Calculated properties

When α-caesium chloride (Pm-3m) (under biaxial strain of -0.75% in the (111) plane) is calculated with DFT (r2SCAN), the theoretical bandgap energy is 5.90 eV. Experiment gives unstrained CsCl (Pm-3m) a band gap of 8.3 eV. When AgCu7O4 (C2/m) (under biaxial strain of +3% in the (001) plane) is calculated with DFT-PBEsol, the theoretical bandgap energy is 0.47 eV.